Simulation summary

Formula	Space group	Case	Method	Remark	Result	observed
In2O	Pn-3m	-	rev-vdW-DF2	-	electronic density of states near the Fermi level (within about 0.2 eV) 0.551 states/eV per atom; elastic tensor component C11 58.34 GPa; elastic tensor component C12 38.87 GPa; elastic tensor component C44 -13.49 GPa	-
BiSbSe₃	Cm, no. 8	-	PBE+D3(BJ)	doubtful: the gap is so narrow that the bands may be inverted	average electron effective mass 0.15 m_0	-
cuprite Cu₂O	-	+2.4% biaxial strain in the (110) plane	DFT-PBEsol	-	crystallographic density Dx 6.259 g/cc; avg. NN distance rNN 1.836 angstrom; min. O–1NN distance 1.835 angstrom; largest O–ligand distance in the first coordination shell 1.839 angstrom; out-of-plane strain normal to (110) -4.470 %	unstrained Cu2O (cuprite, Pn-3m): density 6.1 g/cm³ (specific gravity)
SiC	P3m1, no. 156	-	DFT-PBEsol	-	average electron effective mass 0.35 m_0	SiC (α, P63mc): electron mass 0.6 m_e (averaged effective mass)
alpha-BiB₃O₆	-	-	GW (G0W0 from PBE)	-	calculated band-gap energy 5.78 eV	band gap 4.55 eV (single crystal)
SrCaAsBr	P4/mmm	-	DFT-PBE	-	formation energy per atom -1.48 eV per atom	-
Sr2IrCoO6	I4/m	-	PET-OMat-S (machine-learned potential)	-	elastic tensor component C11 190.7 GPa; elastic tensor component C12 61.09 GPa; elastic tensor component C13 103.9 GPa; elastic tensor component C33 169.0 GPa; elastic tensor component C44 -30.79 GPa	-
rock-salt CsCl	Fm-3m	-	DFT-PBE	-	calculated band-gap energy 4.85 eV	CsCl (CsCl type, Pm-3m): band gap 8.3 eV (mostly low-temperature values)
La₂GeSiO₇	Cm, no. 8	on the lattice of In2GeSiO7	DFT-PBEsol	-	calculated band-gap energy 3.98 eV	-
G-phase Mg₆Ni₁₆Ge₇	-	-	DFT-PBE	-	formation energy per atom -0.38 eV per atom	-
RbH₈InN₄	P4/n, no. 85	-	DFT-PBEsol	-	crystallographic density Dx 2.811 g/cc; avg. NN distance rNN 1.245 angstrom; cell length a 7.590 angstrom; c 5.422 angstrom; In-site bond length averaged over the 4 nearest neighbours 2.120 angstrom	-
PbHgTe₂	R3m, no. 160	+1.2% biaxial strain in the (0001) plane	DFT (LDA)	-	average electron effective mass 0.26 m_0	-
ordered Si₁.₅Ge₀.₅C	P3m1, no. 156	at 10 GPa	GFN1-xTB (tight binding)	-	electronic density of states near the Fermi level (within about 0.4 eV) 0.136 states/eV per atom	-
Mg₃Pb₃Zn₂S₈	C2/m, no. 12	-	GLLB-SC	-	directionally averaged hole effective mass (harmonic mean) 0.408 m_0	-
MoFeCo₃Cu₃	P-4m2, no. 115	-	DFT-PBE	-	calculated band-gap energy 0.00 eV	-
BaHfGe₂Cl	Cc, no. 9	+1.2% uniaxial strain along [100]	PET-MAD-S 1.6 (machine-learned potential)	-	strain energy per atom 0.595 meV atom⁻¹; σ (uniaxial, tension positive) 0.648 GPa	-
GeSi3	P-4m2	+1% biaxial strain in the (100) plane	PET-MAD-S 1.6 (machine-learned potential)	without LO-TO splitting	highest Γ-point phonon frequency 485 1/cm	Si0.75Ge0.25 (diamond-type random alloy, Fd-3m): highest zone-centre phonon 502 cm⁻¹ (film, 300 K, Raman scattering)
BaSrZr₂O₆	P4/mmm, no. 123	at 8 GPa	DFT-PBE	doubtful	directionally averaged hole effective mass (harmonic mean) 1.218 m_0	-
Sb₂STe₂	R3m, no. 160	at 6 GPa	PBE+D3(BJ)	-	cell length a 4.023 angstrom; c 27.52 angstrom; crystallographic density Dx 6.857 g/cc; avg. NN distance rNN 2.841 angstrom; min. Sb–1NN distance 2.687 angstrom; largest Sb–ligand distance in the first coordination shell 3.119 angstrom	-
Tl₃NbS₂Se₂	Fmm2, no. 42	-3.6% biaxial strain in the (001) plane	PET-MAD-S 1.6 (machine-learned potential)	-	atomic volume 28.8 Å^3/atom	-
FeVAs₂	P-3m1, no. 164	-	DFT (LDA)	-	electronic density of states near the Fermi level (within about 0.2 eV) 0.995 states/eV per atom; mean carrier speed at the Fermi energy 1.988 10⁵ m/s; spin polarization near the Fermi level -33.02 %; maximum site-projected spin moment 1.254 μB	-
Cs-I	-	+1.5% biaxial strain in the (111) plane	DFT-PBE	-	electronic density of states near the Fermi level (within about 0.2 eV) 1.267 states/eV per atom; mean carrier speed at the Fermi energy 5.533 10⁵ m/s; strain energy per atom 0.200 meV atom⁻¹; average in-plane normal stress (+ tensile, − compressive) 0.042 GPa	-
Cd4MnTe5	Imm2	-	DFT-PBE	-	formation energy per atom -0.39 eV per atom	-
Y2CoGa8	P4/mmm	-	DFT-PBE	-	formation energy per atom -0.49 eV per atom	-